r2SCAN+D3(BJ) run on Bi₂Ge₃O₉ (P6₃/m, no. 176), -1.2% (112̄0) biaxial strain finished: calculated energy band gap = 3.60 eV
HSE06 run on Hf₈Ni₄As₃P (Cm, no. 8), +0.75% (001) biaxial strain finished: calculated energy band gap = 0.00 eV
PBEsol+D3 run on CaF₂ (calcium difluoride) (P6₃/mmc, no. 194), pressure: 8 GPa finished: calculated energy band gap = 6.31 eV [measured: CaF2 (fluorite, Fm-3m) at ambient pressure: band gap = 12.0 eV]
LDA run on VCrGaC (P-3m1) finished: calculated energy band gap = 0.00 eV
WC run on Ta₂B (ditantalum boride) (I4/mcm, no. 140) finished: calculated energy band gap = 0.00 eV [measured: band gap = 0 eV (C16 (Al2Cu type), a metal, no gap)]
GGA-PBEsol run on ScTaO₄ (scandium orthotantalate) (Cmmm, no. 65) finished: calculated energy band gap = 2.54 eV
r²SCAN run on CdHgS₂ (R3m, no. 160), +1.5% (101̄0) biaxial strain finished: calculated energy band gap = 0.43 eV
mBEEF run on Sn3ZnSe4 (R-3m) finished: calculated energy band gap = 0.00 eV
B3PW91 run on HfZrS₆ (Pm, no. 6) finished: calculated energy band gap = 2.34 eV
HSE06 run on Sr3Al3Ge2NbO14 (P321) finished: calculated energy band gap = 5.62 eV
rSCAN run on NiAs-type niobium(II) sulfide (P6₃/mmc, no. 194), initial structure: NiAs type finished: calculated energy band gap = 0.00 eV
TASK run on vacancy-ordered double perovskite Rb2SeBr6 (Fm-3m) finished: calculated energy band gap = 2.65 eV
GW (G₀W₀@HSE06) run on Ba3SrTaNbO9 (P3m1), +2% biaxial strain in the (0001) plane finished: calculated energy band gap = 5.13 eV
r²SCAN run on V4CrMn (P4/mmm), -1.2% biaxial strain in the (100) plane finished: calculated energy band gap = 0.00 eV
HISS run on V2MoSe6 (P-1) finished: calculated energy band gap = 0.00 eV
HSE06+D3(BJ) run on V4Se7S (P3m1), spins ferromagnetic finished: calculated energy band gap = 0.00 eV
LDA run on Y₄CoCuS₂ (Amm2, no. 38) finished: calculated energy band gap = 0.00 eV
DD-PBE0 run on COS (carbon oxysulfide) (R3m, no. 160) finished: calculated energy band gap = 8.53 eV
RS-DDH run on Ca₄Zr₃O₁₀ (I4/mmm, no. 139), same cell size and shape as Sr₄Zr₃O₁₀ finished: calculated energy band gap = 5.54 eV
r2SCAN-L run on HfAg₈ (I4/mmm, no. 139) finished: calculated energy band gap = 0.00 eV
GGA-PBEsol run on CdZn₃Te₄ (I4̄2m, no. 121) finished: calculated energy band gap = 1.03 eV
HSE06 run on CaAgAsS₄ (I4̄, no. 82), ordered I4̄ structure with 100% unlike-atom pairs (remark: doubtful: the cells may differ in a second way, such as a distortion that only some of them made, so their differences needn't come from the stated change) finished: calculated energy band gap = 3.02 eV
HSE06 run on Li₃TaO₄ (trilithium tantalate) (Pmn2₁, no. 31), pressure: 7.5 GPa finished: calculated energy band gap = 5.49 eV [measured: Li3TaO4 (alloy, Fm-3m) at ambient pressure: band gap = 4.65 eV]
HSE06+D3 run on C₃H₃BrN₂O₃ (P2₁/m, no. 11), pressure: 4 GPa finished: calculated energy band gap = 3.92 eV
HISS run on CoNi₄Au₃ (Cmmm, no. 65) (remark: doubtful: the cell isn't fully relaxed) finished: calculated energy band gap = 0.00 eV
PBEsol+D3(BJ) run on Ga₄Al₂P₃As₃ (Pm, no. 6), +1.2% strain applied along the [100] axis finished: calculated energy band gap = 1.12 eV
GAM run on Ge₂Sn₂S₃Te (Cm, no. 8) finished: calculated energy band gap = 0.40 eV
HSE06 run on Y₅O₇ (C2/m, no. 12) finished: calculated energy band gap = 0.00 eV
HSEsol run on MgPb₂SeTe₂ (Immm, no. 71) finished: calculated energy band gap = 1.07 eV
LDA run on Nb5CuAl4 (P4/mmm) finished: calculated energy band gap = 0.00 eV
PBE0-1/3 run on CuSiF₆ (cupric hexafluorosilicate) (P1̄, no. 2), same cell size and shape as CuGeF₆ finished: calculated energy band gap = 7.40 eV
sX-LDA run on Ga₂NP (Pmn2₁, no. 31) finished: calculated energy band gap = 0.00 eV